First-principles data

Formula & Symmetry & System & Method & Remark & Mean atomic volume [Å^3/atom] & experimental value \\
\hline
dolomite-type MgB2SnO6 & - & - & PBE & - & 9.9 & volume 9.55 Å³/atom (diffraction) \\
Ba2VTaO6 & P4/mmm & - & PBEsol & - & 13.0 & - \\
NaCl-type scandium monosulphide & - & (001) biaxial strain, ε = +1% & SCAN & - & 18.0 & unstrained ScS (Fm-3m): volume 17.23 Å³/atom (diffraction) \\
ordered Mg0.75Zn0.25O & R-3m & - & PBE & - & 9.9 & - \\
ordered NaAgSe0.25S0.25Te0.5 & I4mm & (001) biaxial strain, ε = +1.2% & PBEsol & - & 22.8 & - \\
ordered Mg0.25Cd0.75S0.375Se0.625 & Cm & - & PBE & - & 27.6 & - \\
ordered Sn0.125Ge0.75Si0.125 & P3m1 & under uniaxial strain of -1.5% in the [0001] direction & GFN1-xTB (tight binding) & - & 24.8 & - \\
Mn & Im-3m & - & SevenNet-l3i5 (machine-learned potential) & not the ground state & 11.0 & Mn (I-43m): volume 12.20 Å³/atom (diffraction) \\
Al3N2P & Amm2 & - & PBE+D3(BJ) & - & 17.1 & - \\
PtIn2 & Fm-3m & at 4 GPa & LDA & - & 20.2 & PtIn2 (Fm-3m) at ambient pressure: volume 21.37 Å³/atom (diffraction) \\
BiSb3Te6 & R3m & - & PET-OMat-S+D3(BJ) (machine-learned potential) & - & 32.4 & - \\
ordered AlSe0.75S0.25 & P3m1 & - & PBE+D3(BJ) & - & 23.8 & - \\
B2 HfPt & Pm-3m & - & RPBE & - & 18.9 & volume 16.85 Å³/atom (diffraction) \\
ordered Mg0.5Hg0.5Cl2 & P-4m2 & P = 2 GPa & PBE+D3(BJ) & - & 23.2 & - \\
palladium iridium germanide (PdIrGe) & P63/mmc & P = 8 GPa & PBEsol & - & 13.9 & - \\
B1 hafnium(III) nitride & - & P = 2 GPa & PBE & - & 11.7 & HfN (Fm-3m) at ambient pressure: volume 11.53 Å³/atom (diffraction) \\
ordered In0.875Ga0.125P0.5As0.5 & Pmm2 & (001) biaxial strain, ε = +0.8% & PBE & - & 27.4 & - \\
Hf-Pt-Ni-Sn compound Hf2PtNiSn2 & R3m & - & MACE-MPA-0 (machine-learned potential) & - & 20.3 & - \\
tin zinc oxide (Sn4ZnO5) & R-3m & - & PBEsol & - & 14.5 & - \\
barium hafnium ruthenium oxide (Ba2HfRuO6) & Fm-3m & - & MACE-MPA-0 (machine-learned potential) & - & 14.1 & - \\
SnSi2O6 & C2 & (001) biaxial strain, ε = -0.75% & PBEsol & - & 14.0 & - \\
ordered In0.5Sc0.5N & P3m1 & under uniaxial strain of +1% in the [1-100] direction & PBEsol & - & 14.8 & - \\
BaCa2Sb2 & Cmc21 & - & PBE+D3 & - & 36.4 & - \\
YbC6 & P63/mmc & -0.75% biaxial strain in the (0001) plane & PBEsol & - & 10.0 & - \\